DFT results

ordered Ga₂Se₀.₅S₂.₅ [#8] by r2SCAN+D3(BJ) -> formation energy per atom -0.78 eV per atom
ordered Ba₀.₅Sr₀.₅Mg₂Cu₂ [#65] by AM05 -> DOS within ~0.4 eV of EF 0.561 states/eV per atom
full-Heusler Co₂MnGe, at p = 10 GPa by AM05 -> volume 10.8 Å³ per atom
CuO [#131], +4.5% (100) biaxial strain by optB88-vdW (remark: without LO-TO splitting) -> ω_max(Γ) 450 cm⁻¹; vs experiment: unstrained CuO (monoclinic tenorite, C2/c): highest zone-centre phonon = 633.5 cm⁻¹ (powder, in situ Raman)
Ti₄C [#141] by SOGGA -> DOS within ~0.2 eV of EF 1.123 states/eV per atom
Fe₂CaO₃ [#71] by r2SCAN -> volume 11.1 Å³ per atom
Zn₅YSb [#123] by HSE06 -> B0 57 GPa
Sn2Pt2S7Te [Cm], +5.4% shear strain between [001] and [010] by r2SCAN -> wavenumber of the lowest-lying optical phonon at the Brillouin zone centre (negative if imaginary) 70.82 cm⁻¹
Zr₅TiC₃ [#146], at the lattice parameters of TiTa₅C₃ by r2SCAN -> ab-plane electron-phonon resistivity at room temperature 59.46 μΩ·cm, phonon contribution to the c-axis resistivity at room temperature 62.23 μΩ·cm, e-ph coupling constant 0.453, 300 K electron mean free path 3.023 nm
Nb5Ge [Cmmm] by PET-MAD-S 1.6 (machine-learned potential) -> B0 150 GPa
Pb6S3SeTe2 [C2/m], +5.4% shear strain between [010] and [100] by DD-RSH-CAM -> calculated energy gap 0.52 eV
AgPtCa₆ [#38], uniaxial [010] strain of +0.75% by r2SCAN -> longest Ag bond length in the first coordination shell 3.338 Å, mean transverse normal strain -0.313 %